## Ti2MnFe in P4/mmm, #123, biaxial ε∥ = +2.25%, (001) plane
LDA (VWN) results
magnetic moment per atom: 0.10 μB/atom

## fresnoite (Ba2TiSi2O8), biaxial ε∥ = +1.5%, (001) plane
r2SCAN results
remark: doubtful
hole effective mass mh* harmonically averaged over directions: 2.613 m_e

## NaLiS2 in P63/mmc, +1.5% biaxial strain in the (0001) plane
RPBE results
calculated Eg (direct): 1.089 eV

## Ta2Mo2O11 in R-3m, #166, +2.25% strain applied along the [11-20] axis
PBE+D3(BJ) results
electron band mass: 0.71 m_e

## GeSi5N8 in Pm, #6, +3% strain along [010], no Poisson relaxation
PBE0@PBE results
calculated band gap: 5.63 eV

## LiGaS2 in Pmmm, #47
PET-OMAD-S (machine-learned potential) results
lowest zone-center optical phonon frequency (negative if imaginary): -103.8 cm-1

## Cu2PbO2 in C2/c, #15
PW91 results
calculated Eg (direct): 0.750 eV
experimental value: band gap = 1.7 eV (powder, optical measurement)

## NiAuSi4 in P4/mmm, #123, P = 6 GPa
revPBE results
volume per atom: 15.4 Å3/atom

## Cs2ZnSeSO6 in R-3m, #166
PBEsol results
cell parameter a: 5.522 angstrom
lattice parameter c: 41.96 angstrom
crystal density: 4.840 g/cc
mean nearest-neighbour distance: 1.949 angstrom
smallest first-neighbour distance of cesium: 3.077 angstrom
maximum first-shell bond length around cesium: 3.751 angstrom

## V2TaNbO8 in Immm, +0.8% uniaxial strain along [001]
SevenNet-0 (machine-learned potential) results
volume per atom: 11.7 Å3/atom

## Co4HfZrGe4 in Cmmm, #65
r2SCAN results
calculated band gap: 0.00 eV

## NaInF4 in R-3m, #166
GW (G0W0 from PBE) results
calculated Eg (direct): 8.157 eV

## hexagonal diamond Si in P63/mmc
rSCAN results
calculated Eg (direct): 1.355 eV
experimental value: Si (phase not stated): smallest direct gap = 3.4 eV (4.2 K, at the Γ point)

## RbAsTe2 in P4/mbm, #127
PBEsol results
heat of formation: -0.22 eV/atom

## SrPbTi2O6 in P4/mmm, #123
HSE06 results
calculated Eg (direct): 3.411 eV

## NbSiC2 in P63mc
PBEsol results
lowest zone-center optical phonon frequency (negative if imaginary): 84.22 cm-1

## MoCd3 in Pm-3m, #221
PBEsol results
crystal density: 9.943 g/cc
mean nearest-neighbour distance: 2.946 angstrom
cell parameter a: 4.167 angstrom
average nearest-neighbor distance at the 12-coordinate Mo site: 2.946 angstrom

## Hf2GaAl in Cmmm, #65, (010) biaxial strain, ε∥ = +2%, ε⊥ = 0
PBE results
remark: doubtful
average vF: 4.342 10⁵ m/s

## Y2AlN3 in P-3m1, #164
PBE results
K0: 174 GPa

## GeSi13 in R3m, +2% biaxial strain in the (0001) plane
PBE results
calculated Eg (direct): 0.869 eV

## KBiGe2O6 in I-42m, #121
r2SCAN results
calculated Eg (direct): 1.690 eV

## Na in P6_3/mmc, #194
PBE results
volume per atom: 37.1 Å3/atom
experimental value: volume = 37.81 Å³/atom (5 K, diffraction)

## beta-InSe, P = 0.5 GPa
MACE-MPA-0+D3(BJ) (machine-learned potential) results
lowest zone-center optical phonon frequency (negative if imaginary): 16.57 cm-1

## In3V3As8 in Pm, #6
PBEsol results
near-Fermi-level density of states (DOS, window half-width ≈ 0.4 eV): 0.574 states/eV per atom
spin polarisation near the Fermi level: 3.34 %
maximum site-projected spin moment: 0.480 μB